Calculated properties

According to r2SCAN, AsF$_6$Li (space group R$\bar{3}$, no. 148) has a formation energy of -2.49 eV atom⁻¹.
According to LDA, NbSSe (space group R3m) (-1.6% biaxial strain in the (0001) plane) has an electronic DOS in a window of about ±0.2 eV centered on the Fermi energy of 0.855 states/eV per atom and an avg. Fermi velocity v$_F$ of 2.398 10⁵ m/s.
At the revPBE level, ordered Hf$_{0.25}$Zr$_{0.75}$O$_2$ (space group P$\bar{4}$m2, no. 115) shows a calculated minimum vertical band gap of 3.967 eV.
At the PBE level, AlAsBiGa (space group R3m, no. 160) shows an electronic DOS in a window of about ±0.2 eV centered on the Fermi energy of 0.094 states/eV per atom.
At the PBEsol level, Al$_8$O$_8$Se$_3$Te (space group C2/m, no. 12) shows a shortest O–X distance (X in the first shell) of 1.911 Å and a longest O bond length in the first coordination shell of 1.938 Å.
According to PBEsol, wurtzite CdSe (space group P6$_3$mc, no. 186) ((11$\bar{2}$0) biaxial strain, ε = +1.6%) (remark: without LO-TO splitting) has a highest Γ-point phonon frequency of 179 cm⁻¹.
In the lab, Os (P63/mmc) at ambient pressure shows a volume of 13.99 Å³/atom (diffraction). At the PBEsol level, hcp Os (P = 7.5 GPa) shows a V/N of 13.7 A^3/atom.
According to r2SCAN, a free-standing 2D crystal of ordered PbS$_{0.5}$Se$_{0.5}$ (remark: without LO-TO splitting) has a highest Γ-point phonon frequency of 251 cm⁻¹.
According to PBE, IrMgSb$_2$ (space group R3m, no. 160) has an electronic DOS in a window of about ±0.2 eV centered on the Fermi energy of 0.589 states/eV per atom and an avg. Fermi velocity v$_F$ of 5.166 10⁵ m/s.
At the rSCAN level, ordered Zr$_{0.5}$Ti$_{0.5}$Si (space group Pmmn, no. 59) (remark: doubtful: it includes the strain energy of another functional's geometry) shows a formation energy of -0.58 eV atom⁻¹.
According to PBE, Ga$_2$NiSe$_4$ (space group I$\bar{4}$2m, no. 121) ((001) biaxial strain, ε = +0.5%) has a lattice strain Δd/d$_0$ of the (001) planes of -0.502 %.
At the r²SCAN+rVV10 level, double perovskite Ba$_2$CoO$_6$W ((001) biaxial strain, ε = +1.5%) (remark: doubtful: the cells may be in different spin or electronic states, so their differences needn't come from the stated change) shows an electronic DOS in a window of about ±0.2 eV centered on the Fermi energy of 0.300 states/eV per atom.
At the PBEsol level, CoF$_4$KNa (space group I4mm, no. 107) (lattice parameters set to NaKMnF$_4$ values) shows an average nearest-neighbour interatomic distance of 2.161 Å and an avg. NN distance at the Co site (6 neighbors) of 2.052 Å.
According to PBEsol, a free-standing 2D crystal of Bi$_2$S$_3$ (biaxial strain ε$_∥$ = -1%) (remark: doubtful) has a directionally averaged hole effective mass (harmonic mean) of 0.531 m0.
At the revPBE level, ordered SrHf$_{0.5}$Ti$_{0.5}$O$_3$ (space group Amm2, no. 38) ((001)-plane biaxial strain: -3%, cell clamped out of plane) (remark: doubtful) shows a directionally averaged hole effective mass (harmonic mean) of 1.278 m0.
At the MEAM (force field) level, CoFe (space group Cmmm) shows a relative energy E$_{rel}$ vs. the CsCl-type polymorph of 6.02 meV per atom.
At the LDA level, AgNO3 (space group R-3c) (on the lattice of NaNO3) shows an average nearest-neighbour interatomic distance of 1.463 Å and an avg. NN distance at the Ag site (6 neighbors) of 2.310 Å.
According to rigid-ion Morse (force field), ordered BaZr$_{0.5}$Ti$_{0.5}$O$_3$ (space group P4/mmm, no. 123) (remark: without LO-TO splitting) has a highest Γ-point phonon frequency of 877 cm⁻¹.
According to PBE, AgCoCuGe (space group F$\bar{4}$3m, no. 216) (P = 10 GPa) (remark: doubtful) has a net magnetization of 0.12 μB per atom.
According to PET-OMat-S (machine-learned potential), Al$_2$BIn$_3$N$_6$ (space group P31m, no. 157) has a lowest q = 0 optical phonon frequency ν$_{opt}$ (minus sign if imaginary) of 139.7 cm⁻¹.
According to SevenNet-l3i5 (machine-learned potential), Ba$_2$NbO$_6$Ru (space group Fm$\bar{3}$m, no. 225) has a G$_{Hill}$ of 71.47 GPa, a Hill Young's modulus E$_H$ of 187.4 GPa, a polycrystalline Poisson's ratio ν (Hill average) of 0.311, a longitudinal sound speed in the polycrystalline material of 6.218 km s⁻¹, a shear sound speed (polycrystalline) of 3.255 km s⁻¹ and a θ$_D$^el of 450.8 K.
At the PBEsol level, Al ((001) biaxial strain, ε = +2%) shows an electronic DOS in a window of about ±0.2 eV centered on the Fermi energy of 0.395 states/eV per atom, an avg. Fermi velocity v$_F$ of 15.02 10⁵ m/s and an average in-plane normal stress (+ tensile, − compressive) of 2.955 GPa.
According to PET-MAD-S 1.6 (machine-learned potential), CdPbTe$_2$ (space group Imma, no. 74) has a highest Γ-point phonon frequency of the simulation cell of 125.2 cm⁻¹ and an energy relative to the R$\bar{3}$m ordering of 17.42 meV per atom.
When TiAl2 (Cmmm) is measured, a = 3.959, b = 12.094, c = 4.032 Å (diffraction, on the paper's own axes). When unstrained TiAl2 (I41/amd) is measured, the density is 3.512 g/cm³ (X-ray density). At the PBE level, TiAl2 (space group Cmmm) (+2.25% uniaxial strain along [001]) shows a cell length a of 3.910 Å, a b-axis length of 12.10 Å, a cell length c of 4.096 Å, a ρ of 3.491 g/cm3, an average nearest-neighbour interatomic distance of 2.728 Å and a shortest Ti–X distance (X in the first shell) of 2.722 Å.